1. rhombohedral ordered GaSe0.5S0.5 (R3m), atomically thin sheet, thickness of 2 layers: PBE+D3(BJ) average distance from each atom to its closest neighbor 2.419 Å, vertical distance between the top and bottom atoms 12.57 Å, mean spacing of neighbouring layers 7.826 Å
2. monoclinic BaHgPb (C2/m), (001) slab, 18.3 Å thick: r2SCAN+rVV10 calculated bandgap 0.00 eV
3. η2-AlCu, (100) slab, 18.7 Å thick: DFT (PBEsol) work function 3.99 eV
4. Sc5N4P (I4/m), (001) surface, 4.8 Å film: DFT-LDA IP 4.60 eV
5. rock-salt hafnium mononitride: DFT (PBEsol) density of states within about 0.4 eV of the Fermi energy 0.291 states/eV per atom
6. trigonal TaNbCN (P3m1), neutral C-on-N antisite defect (CN), vs. pure elements, 36 atoms/cell: DFT (PBE) (remark: doubtful: it includes the strain energy of another functional's geometry) formation enthalpy 1.21 eV
7. orthorhombic Cu2WS2Se2 (Fmm2): PBE+D3(BJ) lattice parameter a 7.622 Å, lattice parameter b 7.815 Å, c-axis lattice parameter 10.17 Å, crystal density 5.841 g/cm^3, average distance from each atom to its closest neighbor 2.298 Å, mean spacing of neighbouring layers 5.087 Å
8. cubic ordered LiZnAs0.25P0.75 (P-43m): MACE-MPA-0 (machine-learned potential) transverse sound velocity v_t of the polycrystalline aggregate 3.284 km/s, elastic-constant Debye temperature T_D 427.7 K
9. hexagonal boron monophosphide (P6_3/mmc), atomically thin sheet, thickness of 3 layers: rVV10 directionally averaged hole effective mass (harmonic mean) 0.182 m_e
10. aluminium nitride, (11-20) slab, 6.3 Å thick: HSE03 calculated smallest valence-to-conduction band gap at the same k-point 3.745 eV; vs observed: bulk AlN (wurtzite, P63mc): band gap = 6.23 eV
11. Cd5Zn3S4Se4 (Cm): PBEsol+D3 formation energy from the elements -0.63 eV per atom
12. hafnium monosilicide, thin (001)-oriented layer, thickness ~8 Å, Pt replacing the outermost Hf atoms: DFT (PBE) density of states within about 0.2 eV of the Fermi energy 0.712 states/eV per atom
13. berndtite (tin(IV) sulfide) (P-3m1): DFT-LDA cell volume per atom 21.6 Å3/atom
14. Nb3SnS8, atomically thin sheet: r2SCAN meta-GGA density of states within about 0.4 eV of the Fermi energy 0.455 states/eV per atom, mean in-plane stiffness (2D Young's modulus) 74.01 N/m
15. cubic MnZn (Pm-3m): SevenNet-0 (machine-learned potential) cell volume per atom 13.6 Å3/atom; vs observed: volume = 14.47 Å³/atom (diffraction)
16. orthorhombic Ir2Pd3 (Immm), (001) slab, 13.6 Å thick: DFT (PBE) (remark: doubtful: it includes the strain energy of another functional's geometry) surface formation energy 1.75 J/m²
17. orthorhombic ordered Cd0.5Mg0.5S0.5Se0.5 (Pmm2): PET-OMat-S (machine-learned potential) K_0 49 GPa
18. InGaSe2 (R3m), sheet, 1 layer: PBE+D3(BJ) directionally averaged hole effective mass (harmonic mean) 3.410 m_e
19. triclinic ordered ZrBr3.5Cl0.5 (P1): PBE+D3(BJ) cell volume per atom 31.9 Å3/atom
20. FeCo2 (P-3m1), (0001) surface, 12.3 Å film: optB88-vdW (remark: doubtful: it includes the strain energy of another functional's geometry) surface formation energy 2.42 J/m²
21. triclinic In2GaSe3 (P1), Cd at the Ga position (CdGa) (site 2 of 2), 1 of 6 replaced: r2SCAN+D3(BJ) energy of substitution 0.94 eV
22. delta′-dititanium nitride (I4_1/amd), (110) slab, 7.3 Å thick: DFT (PBEsol) density of states within about 0.2 eV of the Fermi energy 0.889 states/eV per atom
23. CoAl2O4 (Fd-3m), Au substituting for Co, 1 in 4: DFT (PBEsol) energy of substitution 3.18 eV
24. CsCl-type muriate of potash, (110) slab, 13.2 Å thick: DFT-LDA electron affinity χ 1.63 eV; vs observed: KCl (Fm-3m): electron affinity = 0.4 eV